| crystal | space group | system | lab value | theory | remark | result |
|---|---|---|---|---|---|---|
| CuSnSb | P3m1 | - | - | r²SCAN | - | lowest q = 0 optical phonon frequency ν_opt (minus sign if imaginary) 92.08 cm-1 |
| BePb₄SSe₄ | R3m | - | - | HSE | - | average electron effective mass 0.73 m0 |
| Zr3SeS5 | R3 | +1% biaxial strain in the (0001) plane, other dimensions held | - | PET-OMAD-S+D3(BJ) (machine-learned potential) | - | lowest q = 0 optical phonon frequency ν_opt (minus sign if imaginary) 78.94 cm-1 |
| ZrFeRhGa | F-43m | at 9 GPa | - | PET-OMAD-S (machine-learned potential) | without LO-TO splitting | highest phonon wavenumber at q = 0 (without LO–TO splitting) 243 cm-1 |
| ordered Hg₀.₂₅Zn₀.₇₅Se | P4̄3m | in the unit cell of HgZn₃S₄ | - | B3LYP+SOC | without LO-TO splitting | highest phonon wavenumber at q = 0 (without LO–TO splitting) 252 cm-1 |
| AlSe₃TeTlZn | P1 | - | - | PET-OMat-S (machine-learned potential) | - | ΔHf -0.51 eV/atom |
| Ba2CN2Cl2 | C2/m | - | - | GGA-PBEsol | - | Voigt–Reuss–Hill shear modulus 12.61 GPa; VRH-averaged elastic modulus E 34.24 GPa; Poisson's ratio (Hill) 0.358; vL (polycrystal) 3.866 km s⁻¹; polycrystalline transverse sound velocity 1.818 km s⁻¹ |
| CdMgS₄Zn₂ | P4̄2m | ε_biax = +2% in the (001) plane, all other strains zero | - | GGA-PBEsol | - | lowest q = 0 optical phonon frequency ν_opt (minus sign if imaginary) 71.38 cm-1 |
| AgCl₆MnSc | P312 | in the unit cell of KScMnCl₆ | - | GGA-PBEsol | without LO-TO splitting | highest phonon wavenumber at q = 0 (without LO–TO splitting) 279 cm-1 |
| HgI (mercurous iodide) | Cmme | - | HgI (I4/mmm): highest zone-centre phonon = 194 cm⁻¹ (Raman and infrared spectroscopy) | optB86b-vdW | without LO-TO splitting | highest phonon wavenumber at q = 0 (without LO–TO splitting) 123 cm-1 |
| Mn3Si | Pm-3n | - | - | GGA-PBEsol | - | magnetization M 0.39 Bohr magnetons per atom |
| HfS₃ (hafnium trisulfide) | P2₁/m | uniaxial strain ε = +1% along [100] | - | PET-OMat-S+D3(BJ) (machine-learned potential) | - | strain energy 0.708 meV atom⁻¹; σ (uniaxial, tension positive) 1.123 GPa |
| corundum-type vanadium sesquioxide | R3̄c | uniaxial ε_[0001] = +2.4%, ε⊥ = 0 | - | r²SCAN | - | mean distance to the closest neighbouring atom 1.986 Å; distance from oxygen to the closest atom in its first coordination shell 1.986 Å; maximum first-shell bond length around oxygen 2.080 Å |
| CoSi₂Zr₂ | C2/m | uniaxial strain ε = +0.8% along [010] | - | r²SCAN+rVV10 | - | D(E) averaged from about 0.2 eV below to about 0.2 eV above EF 0.664 states/eV per atom; strain energy 0.582 meV atom⁻¹; σ (uniaxial, tension positive) 1.555 GPa |
| FO₄STl₃ | P4̄3m | in the unit cell of Cs₃SO₄F | - | HSE | - | lowest q = 0 optical phonon frequency ν_opt (minus sign if imaginary) -99.99 cm-1 |
| Au₂K₃RbSb₂ | Pm | - | - | MACE-MPA-0 (machine-learned potential) | - | ΔHf -0.52 eV/atom |
| Fe₃V | I4/mmm | - | - | r²SCAN+SOC | doubtful | D(E) averaged from about 0.2 eV below to about 0.2 eV above EF 0.444 states/eV per atom; maximum local spin moment 2.664 μB; highest atom-resolved orbital moment mL in absolute value 0.049 μB |
| Cs3OI | Pm-3m | on the lattice of Rb3OI | - | SevenNet-0 (machine-learned potential) | - | lowest q = 0 optical phonon frequency ν_opt (minus sign if imaginary) -41.52 cm-1 |
| Ba₂CuGa₂Zn | P6̄m2 | - | - | GGA-PBEsol | - | lowest q = 0 optical phonon frequency ν_opt (minus sign if imaginary) 47.37 cm-1; phonon-limited basal-plane resistivity at 300 K 70.54 uOhm cm; λe-ph 0.998; 300 K electron mean free path 2.035 nm |
| MnRu3Ga2 | P-3m1 | - | - | r²SCAN+SOC | - | D(E) averaged from about 0.2 eV below to about 0.2 eV above EF 0.618 states/eV per atom; maximum local spin moment 3.232 μB; highest atom-resolved orbital moment mL in absolute value 0.023 μB |
| Si₂N₂O (disilicon dinitride oxide) | Cmc2₁ | under biaxial strain of -1.6% in the (100) plane | unstrained Si2N2O (Cmc21): volume = 11.81 Å³/atom (diffraction) | PET-MAD-S 1.6 (machine-learned potential) | - | atomic volume 11.6 A^3/atom |
| Al₆NiRh₄Ru | I4/mmm | - | - | GGA-PBEsol | - | ΔHf -0.96 eV/atom |
| CdF₆Si | R3̄ | - | - | DFT-LDA | - | average electron effective mass 0.59 m0 |
| AlGaN₃Sc | P3m1 | - | - | GGA-PBEsol | - | ΔHf -1.17 eV/atom |
| LaRu2Si2N | I4/mmm | - | - | HSE | - | calculated energy band gap 0.00 eV |
| CoIrMnPb | F4̄3m | pressure: 12 GPa | - | r²SCAN | - | lowest q = 0 optical phonon frequency ν_opt (minus sign if imaginary) 165.3 cm-1 |
| BrCl₃Hf | Pmn2₁ | - | - | B3LYP | - | calculated energy band gap 5.95 eV |
| wurtzite boron phosphide | P6₃mc | under biaxial strain of +1% in the (101̄0) plane | unstrained BP (F-43m): volume = 11.68 Å³/atom (diffraction) | r²SCAN | - | atomic volume 11.9 A^3/atom |
| NiB (nickel monoboride) | I4₁/amd | - | - | HSE | - | D(E) averaged from about 0.2 eV below to about 0.2 eV above EF 0.415 states/eV per atom |
| CuPt₂Y | P4/mmm | - | - | N12 | - | D(E) averaged from about 0.2 eV below to about 0.2 eV above EF 0.169 states/eV per atom; Fermi-surface average of vF 6.894 10⁵ m/s |
| CaLaNi₂Si₄ | Amm2 | pressure: 6 GPa | - | r²SCAN | - | D(E) averaged from about 0.2 eV below to about 0.2 eV above EF 0.386 states/eV per atom |
| Ga2AlN2As | P3m1 | - | - | MACE-MPA-0 (machine-learned potential) | - | atomic volume 14.5 A^3/atom |